First-principles data

At the SevenNet-0 (machine-learned potential) level, Cu2GeSeTe2 [Cmc21] (remark: without LO-TO splitting) shows an ω_max(Γ) of 192 cm-1.
According to PBEsol, ordered NaAl0.5Ga0.5S2 [No. 5] (remark: without LO-TO splitting) has an ω_max(Γ) of 461 cm-1.
According to PET-OMat-S (machine-learned potential), Ag6CdGe [No. 123] (remark: without LO-TO splitting) has an ω_max(Γ) of 146 cm-1.
According to EAM (force field), FePt2Ni [No. 10] (remark: without LO-TO splitting) has an ω_max(Γ) of 248 cm-1.
At the PBEsol level, Cs2UO2Cl4 [C2/m] (+2.25% biaxial strain in the (001) plane, other dimensions held) (remark: without LO-TO splitting) shows an ω_max(Γ) of 886 cm-1. Measurements on unstrained Cs2UO2Cl4 (C2/m) find a highest zone-centre phonon of 922 cm⁻¹ (infrared spectroscopy).
At the PET-OMAD-S (machine-learned potential) level, Hg3BeS4 [No. 38] (remark: without LO-TO splitting) shows an ω_max(Γ) of 487 cm-1.
At the PET-OMAD-S (machine-learned potential) level, Al3Sb2Se [No. 71] (remark: without LO-TO splitting) shows an ω_max(Γ) of 241 cm-1.
At the PBEsol level, CaOsFeP2 [No. 119] (remark: without LO-TO splitting) shows an ω_max(Γ) of 434 cm-1.
At the HSE06 level, SrLi2Pd [Cmcm] (remark: without LO-TO splitting) shows an ω_max(Γ) of 354 cm-1.
At the PBEsol level, TiMo5Al2 [No. 115] (remark: without LO-TO splitting) shows an ω_max(Γ) of 347 cm-1.
At the HSE06 level, Y3Co2In3 [P-62m] (remark: without LO-TO splitting) shows an ω_max(Γ) of 178 cm-1.
At the MACE-MPA-0 (machine-learned potential) level, MgSc3O [No. 65] (remark: without LO-TO splitting) shows an ω_max(Γ) of 362 cm-1.
At the PBEsol level, Mg2Zn3S2Te3 [R3m] (remark: without LO-TO splitting) shows an ω_max(Γ) of 328 cm-1.
According to PET-OMat-S (machine-learned potential), CaScAl6 [No. 123] (remark: without LO-TO splitting) has an ω_max(Γ) of 313 cm-1.
According to LDA, C2N2Se3 [No. 62] (remark: without LO-TO splitting) has an ω_max(Γ) of 2135 cm-1. Measurements on it find a highest zone-centre phonon of 2130 cm⁻¹ (powder, ATR FT-IR).
According to LDA, InBr [Cmcm] (-1.5% biaxial strain in the (010) plane) (remark: without LO-TO splitting) has an ω_max(Γ) of 105 cm-1.
At the PET-OMat-S (machine-learned potential) level, TaRuCo [P63/mmc] (remark: without LO-TO splitting) shows an ω_max(Γ) of 244 cm-1.
According to PBEsol, YUBi2 [No. 123] (remark: without LO-TO splitting) has an ω_max(Γ) of 157 cm-1.
At the PET-MAD-S 1.6 (machine-learned potential) level, KBaSrO6At [F-43m] (remark: without LO-TO splitting) shows an ω_max(Γ) of 722 cm-1.
At the PET-OMat-S (machine-learned potential) level, Cd6SSe4Te [P3m1] (remark: without LO-TO splitting) shows an ω_max(Γ) of 204 cm-1.
At the MACE-MPA-0 (machine-learned potential) level, HfCu2Zn [No. 123] (remark: without LO-TO splitting) shows an ω_max(Γ) of 145 cm-1.
According to rVV10, C10H4N4S4 [No. 14] (remark: without LO-TO splitting) has an ω_max(Γ) of 3159 cm-1.
According to MACE-MPA-0 (machine-learned potential), CuPtNiGa [No. 129] (remark: without LO-TO splitting) has an ω_max(Γ) of 218 cm-1.
According to MACE-MPA-0 (machine-learned potential), V4AuAlB2 [No. 187] (remark: without LO-TO splitting) has an ω_max(Γ) of 475 cm-1.
According to PET-OMat-S (machine-learned potential), Pb2CdSnS4 [P4mm] (remark: without LO-TO splitting) has an ω_max(Γ) of 257 cm-1.
At the SevenNet-0 (machine-learned potential) level, TaCo8 [No. 139] (remark: without LO-TO splitting) shows an ω_max(Γ) of 242 cm-1.
According to CHGNet 0.3.0+D3(BJ) (machine-learned potential), C16H20S2 [No. 2] (at 4 GPa) (remark: without LO-TO splitting) has an ω_max(Γ) of 3179 cm-1.
At the PBEsol level, Ir8Cu [I4/mmm] (remark: without LO-TO splitting) shows an ω_max(Γ) of 201 cm-1.
At the PET-OMat-S (machine-learned potential) level, Pb3Mn5S8 [P3m1] (remark: not the ground state; without LO-TO splitting) shows an ω_max(Γ) of 292 cm-1.
According to PET-OMat-S (machine-learned potential), Mn5FeAu2N2 [No. 139] (remark: without LO-TO splitting) has an ω_max(Γ) of 588 cm-1.
At the PBEsol level, half-Heusler YNiBi (+2% biaxial strain in the (001) plane, other dimensions held) (remark: without LO-TO splitting) shows an ω_max(Γ) of 176 cm-1.
According to PBEsol, AgNCO [R3m] (on the lattice of NaNCO) (remark: without LO-TO splitting) has an ω_max(Γ) of 2193 cm-1.